Computed values

r²SCAN+rVV10 run on CCl₂F₂ (Fdd2), (010) surface plane finished: ionization potential = 8.24 eV
DFT (r2SCAN) run on inverse Heusler Mn₂RuSi finished: net magnetic moment μ = 0.50 μ_B/atom
r²SCAN+rVV10 with independent particles and HSE06's gap, where absorption reaches 1 per μm run on chalcostibite CuSbS₂, gap: HSE06, wavelength: 589, thickness: 500 (remark: by direct transitions alone, 0.11 eV above the indirect gap) finished: absorption onset (α = 1 μm⁻¹) = 1.73 eV
r²SCAN+rVV10 run on Tl₂MnCl₄ (I4/mmm) finished: atomic volume = 27.4 Å³ per atom
DFT (r2SCAN) run on Rh3Sn (P63/mmc) finished: net magnetic moment μ = 0.00 μ_B/atom
r²SCAN+rVV10 run on La₃ZnCl₃ (Pm3̄m) finished: ρ_calc = 4.70 g/cm^3, energy above the lowest-energy combination of other phases = -15 meV/atom, cohesive energy per atom = 4.37 eV/atom, D(EF) = 0.22 per eV per atom
Boltzmann equation in r²SCAN run on Ca₂Ti₃O₈ (C2/m) finished: fraction of the phonon thermal conductivity carried by interband tunneling at 300 K (r2SCAN BTE) = 25.93 %, max/min LTC anisotropy at 300 K (DFT-r2SCAN + BTE) = 1.20, minimum over directions of the r2SCAN lattice thermal conductivity (LTC) at 300 K = 2.77 W/mK, r2SCAN BTE mode-averaged phonon linewidth normalized by frequency at 300 K = 7.12 %, average κL at 300 K (BTE, r2SCAN) = 3.06 W/mK
DFT (r2SCAN) run on LiAlSi₂O₆ (C2/c) finished: atomic volume = 9.7 Å³ per atom; vs experimental value: volume 9.71 Å³/atom (293 K, diffraction)
r²SCAN+U run on Cr₇(PO₄)₆ (P1̄) finished: ρ_calc = 3.83 g/cm^3, energy above the lowest-energy combination of other phases = 9 meV/atom
DFT (r2SCAN) run on Sm3GaS6 (Cmc21) (remark: 4f moments left out) finished: net magnetic moment μ = 0.00 μ_B/atom
r²SCAN+rVV10 run on BaS2 (C2/c) finished: atomic volume = 29.2 Å³ per atom; vs experimental value: volume 29.04 Å³/atom (diffraction)
DFT (r2SCAN) run on CdInPS (Pmn2₁), temperature: 300 finished: lattice thermal conductivity κL in the c direction at 300 K from the phonon BTE with the r2SCAN functional = 14.34 W/mK